LAK on r²SCAN geometries run on amorphous InGaZnO4 cooled from the melt at 3 K/ps, Zn atom (bonded to 4 O; 2.81 Å from the defect) at interstitial H (charge -1; as a hydroxyl; nearest metals Ga at 2.4 Å, Zn at 2.5 Å, Ga at 2.5 Å, Zn at 2.7 Å and Zn at 2.8 Å) (remark: such values missed their lab check; a learned potential made the glass; it may ionize in a larger cell; metals trap two of the electrons, and in HSE06 such forms are almost never as stable as charge +1; includes a lasting rearrangement of the glass) finished: quadrupole coupling C_Q of ⁶⁷Zn = -20.6 MHz
r²SCAN-D4//ωB97X-D3(BJ) run on reaction LuCl3(g) + e⁻ → LuCl2⁻(g) + Cl(g) (remark: not checked against measurements) finished: thermochemical threshold energy at 0 K = 3.76 eV
r²SCAN+rVV10 run on vitreous Si4O5N2, reaction Si-O + H2O → Si-OH + H-O of one molecule with one Si-O bond, attack at the Si of one SiO3N1 unit, 1.61 Å bond taken as typical, leaving O shared by 2 Si with a bridging angle of 149° (remark: not checked against measurements; a learned potential made the glass) finished: energy of the molecule beside the bond before it reacts (relative to the free gas and the empty glass) = -0.19 eV
r²SCAN+rVV10 run on V_Se in free-standing monolayer SnSe (puckered) (remark: not checked against measurements) finished: formation energy when neutral (from solid Se) = 2.17 eV, formation energy when neutral (Sn-rich) = 1.52 eV, formation energy when neutral (Se-rich) = 2.17 eV
r²SCAN run on wurtzite Al0.83Sc0.17N with compensating vacancies on 4.17% of the cation sites and compensating vacancies on 4.17% of the N sites, stress-free, one quasi-random Al38Sc8N46 cell, single domain finished: piezoelectric constant d33 = 15.2 pm/V, piezoelectric constant d31 = -5.4 pm/V, piezoelectric constant d15 = -2.6 pm/V, piezoelectric constant d33,f of a clamped film (along c) = 9.73 pm/V
RPBE + harmonic transition-state theory on rescaled rev-vdW-DF2 geometries and vibrations run on inward diffusion of B at the ferromagnetic Co(0001) surface, 2.1 B atoms/nm², from its most stable site up to 2.15 Å deep to that 2.15 to 4.3 Å deep (remark: not checked against measurements; a lower route may have been missed) finished: log10 of the rate constant in s⁻¹ (200 °C) = -5.7, log10 of the rate constant in s⁻¹ (300 °C) = -2.5, log10 of the rate constant in s⁻¹ (400 °C) = -0.2
CCSD(T)//ωB97X-D3(BJ) run on the gas-phase ion-pair formation e⁻ + PtO(OH)2 → Pt(OH)2⁺ + O⁻ + e⁻ (remark: not checked against measurements; some of this molecule's thresholds have a large triples correction; a ground state's spin is unsure) finished: thermochemical threshold energy at 0 K = 11.39 eV
r²SCAN run on body-centered cubic Ta, Cu_Ta center (remark: the same calculation in PBEsol missed its lab check) finished: isotropic principal value of the elastic dipole (positive if it expands the crystal) = -7.1 eV
optB88-vdW//rev-vdW-DF2 run on reaction Al(CH3CH(CH2)CH3)(N(CH3)2)* → Al(CH3CH(CH2)CH3)* + N(CH3)2* on Al-terminated Al3Ti(110) (remark: this method puts whole depositions too far uphill) finished: reaction energy (each species adsorbed separately) = 0.28 eV
HSE06 on r²SCAN+rVV10 geometries run on Ti-for-Zr substitution at the (010)-plane 180° ferroelectric domain wall in o-phase (Pca2_1) ZrO2, defect of charge 0 at (0, 0, 0) in paraelectric parent coordinates, one per 54 Å² of wall, tetragonal pattern unreversed, polar layers unshifted (remark: not checked against measurements) finished: binding energy to the wall (positive if they attract) = 0.222 eV, size of its energy difference between the two domains = 0.003 eV
rev-vdW-DF2 run on a 5-layer stack of MoS2 in AbA BcB AbA CaC AcA stacking, sites lettered from the bottom, anions in capitals (remark: not checked against measurements) finished: spacing between the facing atomic planes of layers 1 and 2 (from the bottom) = 3.018 Å, spacing between the facing atomic planes of layers 2 and 3 (from the bottom) = 3.016 Å, spacing between the facing atomic planes of layers 3 and 4 (from the bottom) = 3.017 Å, spacing between the facing atomic planes of layers 4 and 5 (from the bottom) = 3.042 Å
optB88-vdW//PBE0-D3(BJ) run on gas-phase reaction Ti(N(CH3)2)3Cp → Ti(N(CH3)2)2Cp + N(CH3)2 (remark: not checked against measurements) finished: reaction enthalpy at 298 K = 294.8 kJ/mol
r²SCAN+rVV10 run on a free-standing (101) film of 5 cation layers cut from tetragonal (P42/nmc) Hf0.5Zr0.5O2, indexed on a 3.6 × 3.6 × 5.2 Å cell, Hf and Zr in alternate planes, with 4 HF taken up on each face per 45 Å² cell (remark: not checked against measurements; it may have no barrier to the lower form; sensitive to the arrangement of H; only metastable) finished: mean bond length of F bound to 1 cation (at the face with the higher vacuum level) = 2.00 Å, mean Bader charge of F bound to 1 cation (at the face with the higher vacuum level) = -0.74 e, mean bond length of F bound to 2 cations (at the face with the higher vacuum level) = 2.20 Å, mean Bader charge of F bound to 2 cations (at the face with the higher vacuum level) = -0.78 e, mean bond length of O bound to 3 cations (at the face with the higher vacuum level) = 2.11 Å, mean Bader charge of O bound to 3 cations (at the face with the higher vacuum level) = -1.31 e
r²SCAN+rVV10 run on freestanding corundum-type Al2O3 (α phase, R-3c) nanosheet with (11-20) faces and a thickness of 8 cation layers, indexed with a = 4.8 Å, b = 4.8 Å, c = 13.0 Å, no adsorbates (remark: not checked against measurements) finished: surface stress along the cell's 5.12 Å edge (positive if tensile) = 0.50 N/m, surface stress perpendicular to the cell's 5.12 Å edge (positive if tensile) = 3.36 N/m, magnitude of the shear surface stress along the cell's 5.12 Å edge = 1.27 N/m
r²SCAN+rVV10 run on porous organosilicate glass (SiCOH) with two methyl groups to three Si (modelled as Si27C18O45H54), reaction Si-O + HBr → Si-Br + H-O of one molecule with one Si-O bond, at one 1.64 Å bond picked for a low transition state, with the attacked Si bonded to 3 O and 1 C, and the leaving O to 2 Si at an angle of 128° to the bond, at the transition state (remark: the glass is a bond-switching model) finished: Bader charge of the attacked Si = 2.98 e, Bader charge of the leaving O = -1.55 e, Bader charge of the molecule's Br = -0.66 e, Bader charge of the transferred H = 0.66 e
r²SCAN-D4/SMD//B3LYP-D4 with no outer waters run on the aqueous conversion of [Ta(O2)(OH)4(H2O)]⁻ (distorted pentagonal bipyramidal, singlet, ligand bound by 2 O) to [Ta(O2)(OH)4]⁻ (trigonal prismatic, singlet, ligand bound by 2 O), balanced by liquid water; ligand, in any protonation state: peroxide (remark: not checked against measurements) finished: standard Gibbs energy change at 25 °C = -3.7 kJ/mol
HSE06 (partly with r²SCAN force constants) + T-matrix run on MgO, Bi_Mg center, in the q = +1 charge state (remark: not checked against measurements; the defect's scattering is probably a little low; a weak resonance can come from the cell's size) finished: resonant phonon-scattering frequency = 3.2 THz
transition-state theory on optB88-vdW//r²SCAN+rVV10 run on amorphous SiO2 with 4.1 OH/nm², reaction OH* + BuNH2 → C4H10N* + H2O (BuNH2 = butylamine), at a gas pressure of 10 Pa, in a 1.45 nm² simulation cell (remark: r2SCAN+rVV10 missed its lab check on sticking probabilities; a lower path may exist; one patch of a glass that a learned potential made; the slab has a lower form) finished: log10 of the net rate per site in s⁻¹, ignoring competing reactions (150 °C) = -8.2, log10 of the net rate per site in s⁻¹, ignoring competing reactions (250 °C) = -4.5, log10 of the net rate per site in s⁻¹, ignoring competing reactions (350 °C) = -3.8, log10 of the net rate per site in s⁻¹, ignoring competing reactions (450 °C) = -3.5
ωB97M-V//ωB97X-D3(BJ) run on product complex of the gas-phase reaction Hf(CH3)2Cp2 + Si(O)(OSiH3)3 → Hf(CH2)(CH3)Cp2 + Si(OH)(OSiH3)3, doublet; second reactant: a molecular model of a non-bridging oxygen, which is an Si-O radical; surface modeled: silica (remark: not checked against measurements) finished: enthalpy at 298 K relative to the separated reactants = -140.1 kJ/mol
harmonic transition-state theory on r²SCAN+rVV10//rev-vdW-DF2 run on scission of surface-bound CCHCHC into surface-bound CHCHC and a carbon adatom on Mo(321) (remark: the same calculation in rev-vdW-DF2 missed its lab check on barriers) finished: log10 of the forward rate constant in s⁻¹ (200 °C) = 4.4, log10 of the forward rate constant in s⁻¹ (300 °C) = 5.9, log10 of the forward rate constant in s⁻¹ (400 °C) = 6.9, log10 of the backward rate constant in s⁻¹ (300 °C, per site at unit coverages) = 4.3
HSE06 (partly with r²SCAN force constants) + T-matrix and Boltzmann transport run on 4H-SiC [P63mc], W on Si's site, 4H polytype, quasi-cubic (k) Si site, neutral, 2 unpaired electrons, 1e20 defects/cm³ (remark: the same calculation in r2SCAN missed its lab check; leaves out scattering by the defect's spin or reorientation; from a small supercell, whose images affect the defect strongly) finished: lattice thermal conductivity at 300 K (perpendicular to c) = 147 W/(m K), lattice thermal conductivity at 300 K (along c) = 126 W/(m K)
binary-encounter-Bethe (BEB) theory on Hartree-Fock orbitals with an ωB97M-V threshold run on gaseous Zr(OMe)4(CO), name: carbonyltetramethoxozirconium (remark: not checked against measurements; Hartree-Fock's electronic state may differ from DFT's) finished: total electron-impact ionization cross section at 70 eV = 23.8 Å², total electron-impact ionization cross section at 100 eV = 24.0 Å², total electron-impact ionization cross section at 200 eV = 20.0 Å², total electron-impact ionization cross section at 500 eV = 12.2 Å², total electron-impact ionization cross section at 1000 eV = 7.51 Å²
PBEsol on rescaled r²SCAN geometries run on Ru [P6_3/mmc, No. 194], freestanding 3.05 nm (10-10) film, 26 atomic layers thick, outermost Ru layer on each side 0.78 Å from the subsurface layer before relaxation (remark: not checked against measurements) finished: excess energy over the bulk crystal (0 K) = 0.187 eV/atom, excess energy per nominal surface area (0 K) = 3.42 J/m²
scalar-relativistic Hartree-Fock run on an isolated pair of neutral As and Kr atoms, lowest electronic state found, relative to the separate atoms (remark: not checked against measurements) finished: interaction energy (2.2 Å apart) = 3.680 eV, interaction energy (2.4 Å apart) = 2.611 eV, interaction energy (2.6 Å apart) = 1.564 eV, interaction energy (2.8 Å apart) = 0.928 eV, interaction energy (3 Å apart) = 0.546 eV, interaction energy (3.25 Å apart) = 0.278 eV
HSE06 on r²SCAN+rVV10 geometries run on polar orthorhombic (Pca21) HfO2 with Ca on 3.12% of the cation sites and compensating vacancies on 1.56% of the O sites, (001) film at -3% biaxial strain, one quasi-random Hf31CaO63 cell, lowest unconstrained path found for polarization reversal in 32 formula units (remark: not checked against measurements; the path passes a structure below both polar states) finished: switching barrier = 27.3 meV per formula unit
LDA run on Hf0.5Zr0.5O2:Y (Pca2₁, 6.25% cation-site substitution, 1.56% of O sites vacant for charge balance), (001)-oriented film at -1% biaxial strain, single Hf15Zr15Y2O63 special quasirandom structure (remark: not checked against measurements) finished: lattice constant a = 5.155 Å, lattice constant b = 4.962 Å, lattice constant c = 5.079 Å
RPBE on rescaled r²SCAN geometries run on Au [Fm-3m, No. 225], freestanding 1.24 nm (100) film, thickness 6 ML, temperature 300 K, current direction [001] (remark: not checked against measurements) finished: ballistic conductance per width (Fermi level shifted by -0.2 eV) = 12.6 G₀/nm, ballistic conductance per width (Fermi level shifted by -0.1 eV) = 12.6 G₀/nm, ballistic conductance per width (Fermi level shifted by +0.1 eV) = 12.9 G₀/nm, ballistic conductance per width (Fermi level shifted by +0.2 eV) = 13.1 G₀/nm
r²SCAN run on amorphous In-Ga-Zn oxide (In:Ga:Zn = 1:2:1), O atom (bonded to 1 In and 2 Ga; 3.41 Å from the defect) at interstitial H (charge +1; as a hydroxyl; nearest metals Ga at 2.4 Å, In at 2.6 Å, In at 2.7 Å, In at 2.9 Å and In at 3.0 Å) (remark: not checked against measurements; a learned potential made the glass; without the cell's charged background, about 0.2 eV higher per unit of positive charge; with the core hole its sign may differ) finished: initial-state O 1s binding-energy shift (relative to its element's mean in the defect-free film) = -0.31 eV, initial-state O 1s binding-energy shift (relative to the same atom without the defect) = 0.08 eV
r²SCAN+rVV10 run on Ge(100)-2×1 with both atoms of every dimer capped by a single H, reaction Ge-H* + HfCl4 → Ge-Cl* + HfHCl3 (ligand's swap with surface hydrogen), surface supercell of 1.28 nm² (remark: not checked against measurements) finished: activation barrier (from the adsorbed state) = 1.24 eV, transition-state energy (relative to the separated reactants) = 0.68 eV, reverse barrier (from the adsorbed products) = 0.14 eV, overall barrier (largest rise from any state to a later one, desorption included) = 1.90 eV
ωB97X-D3(BJ) run on gaseous InMe3(thf)⁺, doublet, cation of: trimethyl(tetrahydrofuran)indium finished: zero-point energy = 6.117 eV
r²SCAN run on zeta-Fe2N-type V2C, a < c < b finished: lattice constant a = 4.511 Å, lattice constant b = 5.738 Å, lattice constant c = 5.002 Å; vs measured: a = 4.57, b = 5.742, c = 5.026 Å (diffraction, on the paper's own axes)
one-shot HSE06 on r²SCAN+rVV10 orbitals and geometries run on free-standing ZrO2 slab (parent phase: polar orthorhombic Pca21, orientation: (110), cation layers: 5), bulk P ∥ c, clean slab (remark: not checked against measurements; the k-mesh can miss a band edge) finished: electron affinity (from the bulk band edge, face with the higher vacuum level) = 1.37 eV, electron affinity (from the bulk band edge, face with the lower vacuum level) = 1.24 eV